Compound & Space group & Method & Result & measured \\
\hline
NbRuCo & P63/mmc & DFT (LDA) & density of states within about 0.2 eV of the Fermi level 0.748 states/eV per atom & - \\
Pt7Co & Fm-3m, no. 225 & DFT-PBEsol & density of states within about 0.2 eV of the Fermi level 1.507 states/eV per atom; spin polarisation near the Fermi level -27.80 %; shear modulus (Hill average) 91.41 GPa; Young's modulus (Hill average) 247.1 GPa; elastic constant C11 370.1 GPa; elastic constant C12 230.9 GPa & - \\
FeCo3 & Pm-3m, no. 221 & DFT-HSE06 & density of states within about 0.2 eV of the Fermi level 0.350 states/eV per atom; spin polarisation near the Fermi level -52.35 %; largest spin moment on one atom 3.082 μB & - \\
Heusler TiCo2Sn & Fm-3m, no. 225 & WC & density of states within about 0.2 eV of the Fermi level 0.363 states/eV per atom; mean Fermi velocity 2.977 10⁵ m/s; spin polarisation near the Fermi level 49.91 %; largest spin moment on one atom 0.999 μB & ordered moment = 1.03 μB (for Co, Moment per Co) \\